LiC (Immm), +1.5% biaxial strain in the (001) plane by MACE-MPA-0 (machine-learned potential) → elastic strain energy 2.348 meV/atom, average in-plane normal stress (+ tensile, − compressive) 2.071 GPa
zinc-blende gallium monophosphide by PBE+SOC → mean atomic volume 21.2 Å³ per atom [measured: volume = 20.24 Å³/atom (diffraction)]
trigonal Hf<sub>2</sub>ZrO<sub>6</sub> (P-3m1), at a pressure of 10 GPa by r2SCAN meta-GGA → average electron effective mass 1.04 m_e
monoclinic Ni<sub>3</sub>Sn<sub>4</sub> (C2/m), -0.5% uniaxial deformation along [010] by DFT (PBE) → first-shell Ni bond distance (max.) 2.793 Å, mean transverse normal strain 0.175 %
trigonal Co<sub>2</sub>Ni<sub>2</sub>Cu<sub>4</sub>Al<sub>7</sub> (P3m1) by DFT (PBE) → density of states within about 0.4 eV of the Fermi energy 0.702 states/eV per atom, spin polarization near the Fermi level -51.04 %, largest local spin magnetic moment μ<sub>spin</sub> 1.500 μB
hexagonal tantalum diboride by DFT (PBE) → mean atomic volume 9.2 Å³ per atom [measured: volume = 8.81 Å³/atom (diffraction)]
trigonal Mg<sub>6</sub>S<sub>4</sub>SeTe (P3m1) by DFT (PBEsol) (remark: doubtful) → average high-frequency dielectric constant 4.599, polarization-averaged long-wavelength refractive index 2.144
monoclinic Pt<sub>4</sub>S<sub>3</sub>Se<sub>3</sub>Te<sub>2</sub> (Pm), -0.8% uniaxial deformation along [010] by r2SCAN meta-GGA → theoretical band gap E<sub>g</sub> 0.00 eV
trigonal HgZnO<sub>2</sub> (P3m1) by DFT (PBE) → mean atomic volume 15.0 Å³ per atom
monoclinic Mn<sub>2</sub>Cu<sub>3</sub> (C2/m), +2% (001) biaxial strain by MACE-MPA-0 (machine-learned potential) → elastic strain energy 3.581 meV/atom, average in-plane normal stress (+ tensile, − compressive) 1.962 GPa
CsCl-type CsI (Pm-3m), at 4 GPa by PBEsol+D3(BJ) (remark: doubtful) → hole effective mass (harmonic mean over directions) 0.567 m_e
tetragonal ScAg<sub>2</sub> (I4/mmm) by r2SCAN meta-GGA → density of states within about 0.2 eV of the Fermi energy 0.357 states/eV per atom, average band velocity magnitude at E<sub>F</sub> 5.625 10⁵ m/s
Zr3TiO8 (C222), -2.25% biaxial strain in the (100) plane by DFT (PBEsol) → theoretical band gap E<sub>g</sub> 2.85 eV
wurtzite zinc monoxide (P6<sub>3</sub>mc), +1.5% uniaxial deformation along [11-20] by PBE+D3 → wavenumber of the lowest-lying optical phonon at the Brillouin zone centre (negative if imaginary) 111.8 cm-1
rhombohedral Cd<sub>2</sub>Zn<sub>3</sub>S<sub>5</sub> (R3m), -2% (11-20) biaxial strain by WC → hole effective mass (harmonic mean over directions) 0.438 m_e, elastic strain energy 5.729 meV/atom, average in-plane normal stress (+ tensile, − compressive) -2.031 GPa
ZnSiN2 (R3m) by DFT (PBE) (remark: without LO-TO splitting) → maximum zone-center phonon frequency (no LO-TO splitting) 985 cm-1
monoclinic RbMg<sub>4</sub>ScAs<sub>4</sub> (P2/m) by MACE-MPA-0 (machine-learned potential) → mean atomic volume 24.2 Å³ per atom
orthorhombic GeSi<sub>4</sub>C (Imm2) by PET-MAD-S 1.6 (machine-learned potential) → formation energy 0.25 eV/atom
8H-zinc monosulfide by r2SCAN meta-GGA → average electron effective mass 0.20 m_e [measured: ZnS (hexagonal (C6v)): electron mass = 0.28 m_e (single crystal)]
monoclinic Ru<sub>2</sub>PtNiGe<sub>4</sub> (Pm) by DFT (PBEsol) → a 5.733 Å, lattice parameter b 3.206 Å, c 12.74 Å, density 10.59 g/cm3, mean nearest-neighbour (NN) spacing 2.430 Å, lattice angle β of the conventional cell 90.31 °
WS<sub>2</sub> (tungsten(IV) sulfide), atomically thin sheet, biaxial strain ε<sub>∥</sub> = +0.75% by DFT (PBE) → wavenumber of the lowest-lying optical phonon at the Brillouin zone centre (negative if imaginary) 286.1 cm-1
trigonal HgZn<sub>3</sub>S<sub>4</sub> (P3m1), +0.75% (0001) biaxial strain by DFT-LDA → hole effective mass (harmonic mean over directions) 0.359 m_e
tetragonal CoNi<sub>3</sub>Si<sub>8</sub> (P4/mmm), +2% (001) biaxial strain by GFN1-xTB (tight binding) → elastic strain energy 3.318 meV/atom, average in-plane normal stress (+ tensile, − compressive) 1.580 GPa
NiW2 (Fm-3m) by PET-OMat-S (machine-learned potential) (remark: doubtful: the cell is unstable against strain in DFT) → stiffness matrix element C11 258.4 GPa, stiffness matrix element C12 217.5 GPa, stiffness matrix element C44 -31.61 GPa